Calculations on sulvanite copper niobium selenide (P4̄3m) with HSE06 hybrid DFT yield a calculated least direct gap of 2.74 eV. In the lab, it shows a smallest direct gap of 2.45 eV (powder, optical absorption).

With r2SCAN+rVV10, we obtain for strontium imide (R3m) a calculated band gap of 2.1 eV.

Calculations on Cs₂TlAlF₆ (Fm3̄m) with r2SCAN meta-GGA (remark: without LO-TO splitting) yield a highest zone-center phonon of 537 cm-1.

With HSE06 hybrid DFT, we obtain for R-niobium pentoxide a calculated band gap of 3.7 eV. In experiments on Nb2O5 (amorphous), the band gap is 3.4 eV.

With HSE06 hybrid DFT, we obtain for Ca₂NbN₃ (P1̄) a calculated band gap of 2.0 eV.

Calculations on ZrICl₄ (C2/c) with optB86b-vdW yield a formation energy of -1.7 eV/atom.

Calculations on AuTl₂ (I4/mcm) with r2SCAN meta-GGA yield a volume of 26 Å³/atom. Measurements on it find a volume of 24.60 Å³/atom (diffraction).

With r2SCAN meta-GGA, we obtain for RaHBr (P-6m2) a volume of 29 Å³/atom.

With DD-r2SCANH with spin-orbit coupling, we obtain for SrMg2As2 (P-3m1) an excess of the least direct gap over the band gap by DD-r2SCANH of 0.47 eV.

With r2SCAN+rVV10, we obtain for ThGeS (I4/mmm) (wavelength: 633, thickness: 10) a least plasma energy over polarisations of 1.27 eV, a reflectance at 633 nm of 39 %, a plasmonic quality −ε1/ε2 at 633 nm of 0.00, a lightness L* of 68, a redness a* of 0.00 and a yellowness b* of 1.

With PET-OMAD, anharmonic (SCPH), static frequency at 300 K (on a structure that the potential relaxed and DFT didn't), we obtain for LiCaI₃ (R3̄c) (temperature: 300) a static frequency of the lowest optical mode at Γ at 300 K by SCPH in a learned potential of -43 cm⁻¹.

With r2SCAN meta-GGA, we obtain for KTaOCl₄ (C2/m) a density of 3.63 g/cm³, an energy above competing phases of 3 meV/atom and a cohesive energy of 4.53 eV/atom.

With r2SCAN+rVV10, we obtain for Ag2Cd5In4Se12 (I-4) an electron effective mass of 0.11 m_e.

Calculations on NaCu₂Si (R3̄m) with DFT (PBEsol) yield a phonon-limited resistivity at 300 K along the best direction of 7.32 μΩ cm, a ratio of the highest to the lowest resistivity by direction of 7.25, a phonon-limited resistivity at 77 K by Ziman's formula of 1.83 μΩ cm, a rise of the phonon-limited resistivity with temperature at 300 K of 0.36 % per K, a Drude lifetime of the electrons at 300 K of 13.3 fs and a plasma energy in PBEsol of 5.99 eV.

Calculations on Tb₃CuGeO₇ (P6₃) with r2SCAN, of the electrons alone, at long wavelengths yield a refractive index of 2.115 and a birefringence of 0.047.

Calculations on Mg₅Zn₃Ta₄O₁₈ (P3) with r2SCAN+rVV10 yield a magnetic moment of 0.0 μB/atom.

With DFT (PBEsol), we obtain for Ni₃In₂Ga (P6̄m2) a phonon-limited resistivity at 300 K along the best direction of 3.57 μΩ cm, a ratio of the highest to the lowest resistivity by direction of 7.13 and a resistivity at 300 K of a square wire 8 nm wide of 8.0 μΩ cm.

With DFT (PBEsol), we obtain for Rb₂NbVO₆ (P2₁/m) a calculated band gap of 2.3 eV.

Calculations on Ta3AlC2 (P63/mmc) with r2SCAN meta-GGA yield a density of 12.45 g/cm³, an energy above competing phases of -15 meV/atom, a cohesive energy of 7.77 eV/atom and a states at Fermi level of 0.07 per eV per atom. Experiment gives it a density of 12.2 g/cm³ (theoretical density from lattice parameters).

With HSE06 hybrid DFT, we obtain for SmSI (R3̄m) (remark: 4f levels left out) a calculated band gap of 3.2 eV.

With rev-vdW-DF2, we obtain for GaTeI (P2₁/c) a volume of 35 Å³/atom.

Calculations on corundum-type Mg₄Ta₂O₉ (P3̄c1) with r2SCAN meta-GGA yield a calculated band gap of 4.8 eV.

With r2SCAN meta-GGA, we obtain for BaZnAsF (P4/nmm) a share of the lattice thermal conductivity that is tunnelling between modes at 300 K by the Boltzmann equation in r2SCAN of 3 %, a ratio of the lattice thermal conductivity in r2SCAN at 300 K in the best direction to that in the worst of 1.4, a lattice thermal conductivity in r2SCAN at 300 K in the worst direction of 3.18 W/(m K), a mean width of the phonons, as a share of their frequency, in r2SCAN at 300 K of 2.3 %, a lattice thermal conductivity in its best direction at 300 K by the Boltzmann equation in r2SCAN of 4.60 W/(m K) and a free path beyond which half of the heat is carried at 300 K by the Boltzmann equation in r2SCAN of 23.6 nm.

Calculations on CaAl₂SiP (P3m1) with r2SCAN meta-GGA yield a volume of 20 Å³/atom.